Cd3Zn5Br16 (space group C2)
functional: hybrid DFT (HSE06)
calculated bandgap energy: 4.09 eV

Al6Mn6Si5 (space group I4/mmm, #139)
functional: r²SCAN+rVV10
calculated bandgap energy: 0.00 eV

GeSiAs2 (space group R3m, #160)
functional: TASK
calculated bandgap energy: 0.90 eV

PbSr3SeS3 (space group P4/mmm, #123)
functional: G0W0 with spin-orbit coupling
calculated bandgap energy: 1.20 eV

CuPt-ordered Ga2AsP
functional: hybrid DFT (HSE06)
calculated bandgap energy: 1.86 eV
experimental value: Ga2AsP (alloy, F-43m): band gap = 2.0 eV (300 K)

PbGeTe2 (space group Pm, #6)
functional: hybrid DFT (HSE06)
calculated bandgap energy: 0.92 eV

NdHf3F15 (space group R3m)
functional: hybrid DFT (HSE06)
remark: 4f levels left out
calculated bandgap energy: 9.25 eV

ScBiO4 (space group P-421m, #113)
functional: DD-r²SCANH with spin-orbit coupling
calculated bandgap energy: 2.39 eV

Al5LiS8 (space group P4332, #212)
functional: DFT (r2SCAN)
calculated bandgap energy: 2.69 eV

Be18CuBSe20 (space group P2, #3)
functional: hybrid DFT (HSE06)
calculated bandgap energy: 1.84 eV

AlSiS (space group R-3m, #166)
functional: r²SCAN+rVV10
calculated bandgap energy: 1.10 eV

Ni3Ge2 (space group Pnma, #62)
functional: DFT (r2SCAN)
calculated bandgap energy: 0.00 eV

LiLa3Y3Al3Se14 (space group P3)
functional: evGW0
calculated bandgap energy: 3.48 eV

RbSiAsTe (space group P63mc, #186)
functional: hybrid DFT (HSE06)
calculated bandgap energy: 2.34 eV

Zr2MgO5 (space group Cmcm, #63)
functional: DD-RSH-CAM with spin-orbit coupling
calculated bandgap energy: 7.77 eV

HfScCAs (space group P63mc, #186)
functional: r²SCAN+rVV10
calculated bandgap energy: 0.00 eV